Simulation summary

formula; symmetry; case; method; remark; theoretical E_g [eV]; expt.
CsGeF3; R3c; -; DD-r²SCANH+SOC; -; 7.70; -
TiRhCu₂; I4/mmm; -; DFT-PBEsol; -; 0.00; -
Hf₃STe₄Se; P1; -; r²SCAN+D3(BJ)+SOC; -; 0.00; -
MnRh₂Ga; Fm3̄m; -; optB86b-vdW; -; 0.00; -
Sr₂LaAl₉; R3̄m; at the lattice parameters of Ca₂LaAl₉; HSE12+SOC; -; 0.00; -
RaMg2TeS2; Immm; -; HISS; -; 2.49; -
LaAlS₂; Pm; -; WC+SOC; doubtful: the gap is so narrow that the bands may be crossed or inverted; 0.11; -
Mg6TeS5; P31m; -; TPSS; -; 3.23; -
CuPtSn₈; C222; -; optB88-vdW; -; 0.00; -
CdGa4As4Se; R3m; -; DFT-HSE06; -; 1.17; -
Ba4SeTe3; Cmmm; +0.8% biaxial strain in the (001) plane; DFT-PBEsol; -; 1.46; -
Mo3Rh2Co; P-6m2; at 4 GPa; DFT (LDA); -; 0.00; -
Cd₂HgS₂Te; P3m1; -; DFT-HSE06; -; 0.20; -
ordered Mg₀.₂₅Zn₀.₇₅O; Cmmm; -; vdW-DF-cx; -; 1.38; Mg0.25Zn0.75O (alloy, wurtzite, P63mc): band gap = 3.8 eV (film, 300 K, optical absorption)
LuNbS₄; I4₁/a; -; DFT-r2SCAN; -; 0.90; -
Ga₃AlNSb₃; Pmm2; -; r²SCAN+SOC; -; 0.00; -
CsYTe₂; R3m; -; DFT-HSE06; -; 2.12; -
ordered Hf₀.₇₅Ti₀.₂₅O₂; Immm; at the lattice parameters of Hf₃SiO₈; DFT-HSE06; -; 4.44; -
LaPtAs; I4₁md; (110) biaxial strain, ε = +1.5%; HSE03; -; 0.00; -
SnGeS2; Pm; -; r²SCAN0+SOC; -; 1.09; -
SrCuO₆I; P312; [11̄00] axis strained uniaxially by -0.75%; HISS; -; 3.49; -
HfPd₅; Cmmm; at the lattice parameters of VPd₅; PBEsol+SOC; -; 0.00; -
W₂RhCu; I4/mmm; -; DFT-HSE06; -; 0.00; -
Ti4TaV3Mn2; Amm2; +3% uniaxial strain along [100]; r²SCAN+SOC; -; 0.00; -